Simulation summary

According to HISS, the (101) surface of Ag2CdI4 (space group I-42m) (22.7 Å film) has a calculated Eg of 3.5 eV.

At the DFT-HSE06 level, the (010) surface of SnZrS3 (space group Pnma) (7.4 Å film) shows a calculated Eg of 2.3 eV. Measurements on bulk SnZrS3 (Pnma) find a band gap of 1.16 eV (powder, optical measurement).

At the DFT (LDA) level, the (100) surface of InAl2NP2 (space group I-4m2) (9.4 Å film) shows a calculated Eg of 0.5 eV.

At the HLE17 level, the (001) surface of KCl2 (space group C2/m) (8.8 Å film) shows a calculated Eg of 3.0 eV.

At the DFT-HSE06 level, LaYRuCu(110) (space group F-43m) (7.3 Å thin film) shows a calculated Eg of 0.0 eV.

According to HSE03, a (110) slab of Cs2TcBr6 (~11 Å thick, indexed on the ordered crystal's axes, outermost Br replaced by I) (remark: doubtful: the run may have ended in a false, metastable or unconverged electronic or spin state) has a calculated Eg of 0.0 eV.

According to TASK, CoPt4Zn(110) (space group P4/mmm) (7.7 Å thin film) has a calculated Eg of 0.0 eV.

According to r2SCAN+D3(BJ), InSbSSe2 (space group P3m1) has a calculated Eg of 0.6 eV.

According to DFT-HSE06, IrRuRh3Pt2 (space group Cm) has a calculated Eg of 0.0 eV.

According to HISS, Rh3Al4 (space group R-3m) has a calculated Eg of 0.0 eV.

According to r2SCAN+SOC, PtCu2(001) (space group I4_1/amd) (16.7 Å thin film) has a calculated Eg of 0.0 eV.

At the TASK level, HfWS4(001) (space group P2_1) (11.7 Å thin film) shows a calculated Eg of 0.0 eV.

At the r2SCAN+SOC level, the (110) surface of Ba3Ga2 (space group C2/c) (18.4 Å film) shows a calculated Eg of 0.0 eV.

At the DFT-HSE06 level, Mn2AlSi(100) (space group I4/mmm) (3.7 Å thin film) shows a calculated Eg of 0.0 eV.

According to DFT-HSE06, full-Heusler MgPd2Sb(110) (4.6 Å thin film) has a calculated Eg of 0.0 eV.

At the DFT-r2SCAN level, MgHg2S3(100) (space group Cmc2_1) (12.3 Å thin film) shows a calculated Eg of 1.8 eV.

According to DFT-HSE06, CsNa2Bi(110) (space group Fm-3m) (11.5 Å thin film) has a calculated Eg of 0.5 eV.

According to DFT-r2SCAN, Ba5Zn4Cd2 (space group Amm2) has a calculated Eg of 0.0 eV.

At the HISS level, the (100) surface of Ga3Al2Sb5 (space group C2) (19.4 Å film) shows a calculated Eg of 1.2 eV. Experiment gives Al0.4Ga0.6Sb (alloy, F-43m) a band gap of 1.16 eV (300 K, cast ingot, p-type 8.6e17 to 2.8e18 cm-3, optical).

At the DFT-HSE06 level, NaGdSe2(11-20) (space group R-3m) (6.2 Å thin film) shows a calculated Eg of 1.9 eV.

At the HISS level, MgLa2HfO6 (space group R-3) shows a calculated Eg of 7.2 eV.

According to r2SCAN+SOC, CoPd2Se4 (space group C2/m) has a calculated Eg of 0.0 eV.

At the DFT-PBEsol level, Ca2Ag3AuGe2S8 (space group P2) shows a calculated Eg of 0.6 eV.

At the HSEsol level, a freestanding sheet of InSbSeTe2 (space group R-3m) (layer count 1) shows a calculated Eg of 0.9 eV.